Crystal & Symmetry & measured & Functional & Remark & Volume [Å³/atom] \\
\hline
NbW & Amm2 & - & PET-OMAD-S (machine-learned potential) & - & 16.5 \\
WPt$_{2}$Si$_{3}$ & Pmc2$_{1}$, no. 26 & - & r2SCAN & - & 14.8 \\
VMoTaO$_{6}$ & P$\bar{4}$2$_{1}$m, no. 113 & - & PBEsol & - & 10.7 \\
ordered In$_{0.5}$Al$_{0.5}$S & Ima2, no. 46 & - & PBEsol & - & 23.0 \\
Ge$_{2}$SbTe$_{2}$Se & Pm, no. 6 & - & r²SCAN+rVV10 & - & 28.7 \\
ordered Hf$_{0.5}$Ti$_{0.5}$Nb$_{0.5}$Ta$_{0.5}$C$_{2}$ & P$\bar{1}$, no. 2 & - & MACE-MPA-0 (machine-learned potential) & - & 11.3 \\
Hf3Nb3B4 & Amm2 & - & PBEsol & - & 13.2 \\
CaCuTeF & P4/nmm & - & r2SCAN & - & 18.9 \\
zinc-blende CdSe & F$\bar{4}$3m, no. 216 & CdSe (P63mc): volume 28.05 Å³/atom (diffraction) & Stillinger-Weber (force field) & - & 27.7 \\
Y3PtIn3Sn2 & P-62m & - & r2SCAN & - & 24.4 \\
RhAu$_{2}$Zn$_{3}$ & P4/mmm, no. 123 & - & PET-OMAD-S (machine-learned potential) & - & 14.5 \\
CdSn$_{5}$Te$_{6}$ & C2/m, no. 12 & - & r2SCAN & - & 31.6 \\
Fe$_{4}$CoGa & Cm, no. 8 & - & r2SCAN & - & 11.9 \\
Ti$_{3}$RhCo$_{4}$Ir$_{4}$ & P2/m, no. 10 & - & HSE06 & doubtful: the cell isn't fully relaxed & 13.7 \\
Ca2AlCrF10 & P-1 & - & r2SCAN & - & 13.6 \\
Au$_{4}$In$_{2}$Sb & R$\bar{3}$m, no. 166 & - & r2SCAN & - & 22.2 \\
Mg2Cd3S2Te3 & I-4m2 & - & r2SCAN & - & 30.4 \\
AuInSn$_{2}$ & R3m, no. 160 & - & PET-OMAD-S (machine-learned potential) & doubtful: it relaxed to a cell whose proportions differ from the given one's by over 8% & 25.5 \\
Pd$_{2}$Au$_{7}$ & P$\bar{3}$1m, no. 162 & - & PET-OMAD-S (machine-learned potential) & - & 16.4 \\
ordered Ba$_{1.5}$Sr$_{0.5}$NiBiO$_{6}$ & P$\bar{4}$m2, no. 115 & - & PBEsol & - & 13.3 \\
La3NbBi5 & P63/mcm & - & PET-OMat-S (machine-learned potential) & - & 30.2 \\
YScGa & Pnma, no. 62 & - & PET-MAD-S 1.6 (machine-learned potential) & - & 24.1 \\
Pb$_4$Mg$_4$Te$_3$SSe$_4$ & #1 & - & PBEsol & - & 25.9 \\
ordered CdS$_{0.2}$Te$_{0.8}$ & R3m, no. 160 & - & r2SCAN & - & 33.2 \\